Task: estimate the r²SCAN result for the (001) surface of SrPdSi3 (I4mm) (ending in half a plane of Sr over Si).
Answer: work function 2.46 eV

Q: What does r²SCAN give for Ti8N5 (101) (P-4m2) (outermost layer Ti2N, subsurface Ti2N2)?
A: The work function is 2.92 eV.

Q: What does r²SCAN give for the (110) surface of Sc7Ga3N2 (Cmmm) (ending in Ga over Sc)?
A: The work function is 3.47 eV.

Task: estimate the r²SCAN result for Ti2W5 (11-20) (R-3m) (outermost layer Ti2W5, subsurface Ti2W5).
Answer: work function 4.79 eV

Q: What does r²SCAN give for C40 vanadium disilicide (0001) (outermost layer VSi2, subsurface VSi2)?
A: The work function is 4.04 eV.
Measurements on VSi2 (P6422) find a work function of 4.63 eV (photoemission in ultrahigh vacuum).

Task: estimate the r²SCAN result for h-HfRuP (0001) (outermost layer Hf3P, subsurface Ru3P2).
Answer: work function 4.33 eV

Task: estimate the r²SCAN result for the (001) surface of La3Au4Ge4 (Immm) (ending in LaGe2 over La).
Answer: work function 3.99 eV

Task: estimate the r²SCAN result for DyAgPb (10-10) (P63mc) (outermost layer a half layer of Dy, subsurface AgPb).
Answer: work function 2.74 eV

Task: estimate the r2SCAN+rVV10 result for the (110) surface of Ag2SnSe3 (Imm2) (ending in half a plane of Ag over Se and Sn).
Answer: work function 5.58 eV

Q: What does r²SCAN give for the (20-1) surface of Cu2CdSnSeS3 (Cm) (ending in Cu2SeS over CdSnS2)?
A: The work function is 5.65 eV.

Q: What does r²SCAN give for Nb6Co16Si7 G phase (110) (outermost layer 2 Co, subsurface 2 Nb)?
A: The work function is 4.45 eV.

Task: estimate the r²SCAN result for W3B2 (110) (P4/mbm) (outermost layer a half layer of B, subsurface W).
Answer: work function 5.06 eV

Q: What does r²SCAN give for the (100) surface of HfTiPd2Cu2In2 (P-4m2) (ending in TiPdCuIn over HfPdCuIn)?
A: The work function is 4.39 eV.

Q: What does r²SCAN give for Ho3Pt (001) (Pnma) (outermost layer Pt, subsurface Ho)?
A: The work function is 3.44 eV.

Task: estimate the r²SCAN result for Sc8Te3 (20-1) (C2/m) (outermost layer ScTe, subsurface Sc).
Answer: work function 3.46 eV

Q: What does r²SCAN give for the (111) face of niobium(II) oxide (NbO) (Pm-3m) (outermost layer a half layer of O, subsurface Nb)?
A: The work function is 4.30 eV.